compound  space group  case  theory  result  measured
triclinic ordered SeIBr0.5Cl0.5  P1, No. 1  -  r2SCAN+D3(BJ)  lattice constant a 5.752 Å; lattice constant b 5.938 Å; lattice constant c 6.563 Å; density 3.938 g/cm³; mean distance to the nearest neighbour 2.489 Å; mean distance from Cl to its nearest neighbour 2.204 Å  -
monoclinic hafnium(IV) nitride  C2/m, No. 12  (001)-plane biaxial strain: -2.25%  r2SCAN  lattice constant a 10.34 Å; lattice constant b 3.129 Å; lattice constant c 5.700 Å; density 11.04 g/cm³; mean distance to the nearest neighbour 2.137 Å; shortest distance from N to its first shell of neighbours 2.104 Å  unstrained Hf3N4 (cubic (c-Hf3N4), I-43d): density 13.06 g/cm³
In2BiSbS2  Cm  -  r2SCAN+D3(BJ)  lattice constant a 12.29 Å; lattice constant b 4.037 Å; lattice constant c 7.877 Å; density 5.793 g/cm³; mean distance to the nearest neighbour 2.644 Å; β of the conventional cell 113.6 °  -
orthorhombic ordered Ta0.5Nb0.5Bi  Pmm2, No. 25  (010)-plane biaxial strain: -2%  r2SCAN  lattice constant a 3.741 Å; lattice constant b 3.918 Å; lattice constant c 12.34 Å; density 12.71 g/cm³; mean distance to the nearest neighbour 2.858 Å; shortest distance from Nb to its first shell of neighbours 2.861 Å  -
monoclinic ordered MgHfAs0.5P1.5  Pm, No. 6  -  r2SCAN  lattice constant a 6.519 Å; lattice constant b 3.761 Å; lattice constant c 6.621 Å; density 6.208 g/cm³; mean distance to the nearest neighbour 2.646 Å; β of the conventional cell 109.1 °  -
triclinic BeCdGeS3O  P1, No. 1  (010)-plane biaxial strain: -2%  r2SCAN  lattice constant a 5.144 Å; lattice constant b 5.614 Å; lattice constant c 5.666 Å; density 3.970 g/cm³; mean distance to the nearest neighbour 1.937 Å; shortest distance from Be to its first shell of neighbours 1.567 Å  -
tetragonal ordered BeS0.5Se0.5  I-42d, No. 122  at 8 GPa  r2SCAN  lattice constant a 4.886 Å; lattice constant c 9.766 Å; density 3.677 g/cm³; mean distance to the nearest neighbour 2.091 Å; shortest distance from Be to its first shell of neighbours 2.065 Å; longest distance from Be to its first shell of neighbours 2.168 Å  -
NiAs-type titanium arsenide  -  -  r2SCAN  lattice constant a 3.673 Å; lattice constant c 6.034 Å; density 5.784 g/cm³; mean distance to the nearest neighbour 2.602 Å; shortest distance from As to its first shell of neighbours 2.602 Å; longest distance from As to its first shell of neighbours 2.602 Å  a = 3.64, c = 6.15 Å (β, NiAs type)
SnSiGe2  Pmm2  -  r2SCAN  lattice constant a 4.114 Å; lattice constant b 4.133 Å; lattice constant c 5.860 Å; density 4.867 g/cm³; mean distance to the nearest neighbour 2.492 Å; shortest distance from Si to its first shell of neighbours 2.451 Å  -
trigonal InGa5Bi6  P3m1, No. 156  at 8 GPa  r2SCAN  lattice constant a 4.342 Å; lattice constant c 21.18 Å; density 8.246 g/cm³; mean distance to the nearest neighbour 2.639 Å; shortest distance from Bi to its first shell of neighbours 2.619 Å; longest distance from Bi to its first shell of neighbours 2.775 Å  -
orthorhombic ordered Hg0.75Zn0.25Te  Amm2, No. 38  -  r2SCAN  lattice constant a 4.558 Å; lattice constant b 9.148 Å; lattice constant c 12.94 Å; density 7.250 g/cm³; mean distance to the nearest neighbour 2.753 Å; shortest distance from Hg to its first shell of neighbours 2.815 Å  -
tetragonal AgIn2PSe2  I-4m2, No. 119  -  r2SCAN  lattice constant a 4.203 Å; lattice constant c 18.54 Å; density 5.339 g/cm³; mean distance to the nearest neighbour 2.594 Å  -
cubic ordered Hf0.5Ti0.5Zn  Fm-3m, No. 225  -  r2SCAN  lattice constant a 6.410 Å; density 9.006 g/cm³; mean distance to the nearest neighbour 2.776 Å  -
InAl3P2As2  R3m  -  r2SCAN  lattice constant a 4.019 Å; lattice constant c 39.38 Å; density 3.685 g/cm³; mean distance to the nearest neighbour 2.415 Å; shortest distance from P to its first shell of neighbours 2.355 Å; longest distance from P to its first shell of neighbours 2.507 Å  -
orthorhombic cobalt monoboride  Pnma, No. 62  (001)-plane biaxial strain: -1.6%  r2SCAN  lattice constant a 5.032 Å; lattice constant b 2.996 Å; lattice constant c 3.935 Å; density 7.809 g/cm³; mean distance to the nearest neighbour 1.939 Å; shortest distance from B to its first shell of neighbours 1.822 Å  CoB (Pnma): a = 5.243, b = 3.037, c = 3.948 Å (diffraction, on the paper's own axes); unstrained CoB (orthorhombic, Pnma): density 7.32 g/cm³
monoclinic Cs2ScAlTe4  C2, No. 5  (001)-plane biaxial strain: +3%  r2SCAN  lattice constant a 8.708 Å; lattice constant b 14.03 Å; lattice constant c 6.593 Å; density 3.822 g/cm³; mean distance to the nearest neighbour 3.005 Å; shortest distance from Te to its first shell of neighbours 2.641 Å  -
trigonal zinc sulfide  P3m1, No. 156  (11-20)-plane biaxial strain: +2%  r2SCAN  lattice constant a 3.854 Å; lattice constant c 31.76 Å; density 4.031 g/cm³; mean distance to the nearest neighbour 2.346 Å; shortest distance from S to its first shell of neighbours 2.346 Å; longest distance from S to its first shell of neighbours 2.367 Å  unstrained ZnS (phase not stated): density 4.09 g/cm³ (298 K, CVD)
orthorhombic CaAg2SiSe4  I222, No. 23  -  HSE06  lattice constant a 7.038 Å; lattice constant b 7.352 Å; lattice constant c 7.710 Å; density 4.992 g/cm³; mean distance to the nearest neighbour 2.448 Å; mean distance from Se to its nearest neighbour 2.281 Å  -
famatinite In0.25Ga0.75As  -  -  HSE06  lattice constant a 5.791 Å; lattice constant c 11.56 Å; density 5.341 g/cm³; mean distance to the nearest neighbour 2.483 Å; mean distance from Ga to its 4 nearest neighbours 2.471 Å  -
Pb2TaO4  I4/mmm  at 2 GPa  r2SCAN  lattice constant a 3.972 Å; density 10.43 g/cm³; mean distance to the nearest neighbour 2.131 Å; mean distance from the Pb site to its 9 nearest neighbours 2.834 Å  -
hexagonal ordered Mg0.5Zn0.5O  P-6m2, No. 187  ε_[1-100] = +0.8%, uniaxial  r2SCAN  lattice constant a 3.488 Å; lattice constant c 4.269 Å; density 4.519 g/cm³; mean distance to the nearest neighbour 2.007 Å; shortest distance from Mg to its first shell of neighbours 2.007 Å; longest distance from Mg to its first shell of neighbours 2.135 Å  -
Ti4ZnInN2  P-6m2  -  r2SCAN  lattice constant a 3.044 Å; lattice constant c 13.62 Å; density 6.076 g/cm³; mean distance to the nearest neighbour 2.282 Å  -
TaPt2SSe5  P3m1  -  r2SCAN+D3(BJ)  lattice constant a 3.614 Å; lattice constant c 17.06 Å; density 8.588 g/cm³; mean distance to the nearest neighbour 2.513 Å; shortest distance from Se to its first shell of neighbours 2.482 Å; longest distance from Se to its first shell of neighbours 2.616 Å  -
TiRh5  Cmmm  at 10 GPa  r2SCAN  lattice constant a 3.760 Å; lattice constant b 11.36 Å; lattice constant c 3.768 Å; density 11.61 g/cm³; mean distance to the nearest neighbour 2.653 Å; shortest distance from Ti to its first shell of neighbours 2.648 Å  -